Simulation summary

According to r2SCAN+D3(BJ)-ATM, Cu3NbSe2S2 [Cmm2] has a hole effective mass (harmonic mean over directions) of 0.661 mₑ, a highest phonon frequency at q = 0 for the cell used in the calculation of 423.4 cm⁻¹ and a mixing energy relative to Cu3NbS4 and Cu3NbSe4 in the P-43m structure of -3.283 meV per atom.
At the PET-MAD-S 1.6 (machine-learned potential) level, the (11-20) surface of RhF3 [R-3c] (7.3 Å film) shows a surface energy γ of 1.37 J/m2.
According to HSE06@PBE, a sheet of Ge2Sb2S5 [P-3m1] (1 layer) has an ionisation energy of 5.68 eV.
At the GGA-PBE level, the (100) facet of W-Mo compound WMo [Cmmm, orthorhombic] (9.4 Å thick film) shows a density of states within about 0.2 eV of the Fermi energy of 1.001 states/eV per atom.
According to GGA-PBEsol, α-quartz-type GaAsO4 has a highest phonon frequency at q = 0 for the cell used in the calculation of 921.9 cm⁻¹.
According to GGA-PBE, In substituting for Al (4-fold site) in SrAl4 [I4/mmm] (1 in 20) has a density of states within about 0.4 eV of the Fermi energy of 0.287 states/eV per atom.
According to GGA-PBEsol, the (10-10) facet of Pd-Ni compound PdNi [R-3m, rhombohedral] (4.6 Å thick film) has a density of states within about 0.2 eV of the Fermi energy of 1.709 states/eV per atom, a spin polarisation near the Fermi level of -72.87 % and a largest atomic spin magnetic moment of 0.891 μ_B.
At the DFT-LDA level, the Mo_W[0] defect in a sheet of tungsten molybdenum sulfide (WMo2S6) (calculated in a cell of 36 atoms) shows an ionisation energy of 6.18 eV.
At the GGA-PBEsol level, the (010) facet of Ti-W compound TiW3 [Cmmm, orthorhombic] (6.7 Å thick film) shows a surface energy γ of 3.27 J/m2.
At the revPBE level, the F_i[0] defect in θ-Al2O3 [C2/m, monoclinic] (Al-rich environment, 30 atoms per supercell) (remark: doubtful: it includes the strain energy of another functional's geometry) shows an E_f of 1.11 eV.
At the WC level, CsCl-type MnPd shows a density of states within about 0.4 eV of the Fermi energy of 0.546 states/eV per atom, a spin polarisation near the Fermi level of -43.28 % and a largest atomic spin magnetic moment of 3.886 μ_B. In experiments on MnPd (CuAuI type, P4/mmm), the ordered moment is 4.4 μB (for Mn, 298 K, neutron diffraction).
According to GGA-PBEsol, scandium zinc aluminum oxide (ScZnAlO4) [R3m, rhombohedral] (remark: doubtful) has a hole effective mass (harmonic mean over directions) of 1.758 mₑ.
At the GGA-PBEsol level, the (001) facet of CrB-type TaB (6.3 Å thick film) shows a surface energy γ of 3.83 J/m2.
According to PBE0@PBE, the (010) facet of Zn2SSe [Pmc21, orthorhombic] (13.7 Å thick film) has a computed band gap of 3.38 eV.
At the HSE06@PBE level, stishovite (SiO2) [P42/mnm, tetragonal] shows a computed minimum direct energy gap of 7.562 eV. In experiments on it, the optical gap is 8.75 eV (single crystal, 290 K, optical absorption threshold).
According to GGA-PBEsol, the Fe-Co-Mn compound Fe2CoMn [P4/mmm, tetragonal] has a magnetic moment per atom of 1.85 μB per atom.